Simulation summary

compound & space group & case & method & calculated band gap [eV] & observed \\
\hline
InAl$_3$Bi$_4$ & Cm, #8 & - & optB86b-vdW & 0.00 & - \\
TiMn7Ge4 & C2/m & - & PBEsol+DMFT & 0.00 & - \\
2H-tungsten diselenide & P6$_3$/mmc, #194 & -2% uniaxial strain along [0001] & r2SCAN+D3(BJ) & 1.01 & unstrained WSe2 (2H, P63/mmc): band gap = 1.2 eV \\
zinc-blende beryllium sulfide & - & - & GW (G0W0 from r2SCAN) & 4.70 & band gap = 5.5 eV \\
AgZnSO$_4$F & C2/c, #15 & - & evGW@r2SCAN & 6.37 & - \\
ZnLu$_2$O$_4$ & Fd$\bar{3}$m, #227 & - & DFT-HSE06 & 4.18 & - \\
NbOsRh$_2$ & C2/m, #12 & - & DFT-r2SCAN & 0.00 & - \\
B2 VRu & - & +4.5% uniaxial strain along [111] & GW (G0W0 from PBEsol) & 0.00 & unstrained VRu (CsCl type, Pm-3m): band gap = 0 eV (a metal, no gap) \\
Ti$_3$Rh$_2$Ag & P4/mmm, #123 & - & DFT-r2SCAN & 0.00 & - \\
In3AlP2As2 & C2 & - & DFT-r2SCAN & 1.15 & - \\
PbCO$_2$Cl & C2/m, #12 & - & DFT-HSE06 & 4.29 & - \\
AgHg$_2$GaTe$_4$ & I$\bar{4}$2m, #121 & -2.4% biaxial strain in the (001) plane & HSEsol & 0.55 & - \\
TiZr3SSe7 & P3m1 & +0.5% biaxial strain in the (0001) plane & HSE06+D3 & 0.77 & - \\
RbCa$_2$Cl$_5$ & Immm, #71 & - & DFT-r2SCAN & 5.36 & - \\
Mo$_2$SiGe & Pmmm, #47 & - & DFT-HSE06 & 0.00 & - \\
SrMgAgSn$_2$ & I$\bar{4}$m2, #119 & - & DFT-HSE06 & 0.00 & - \\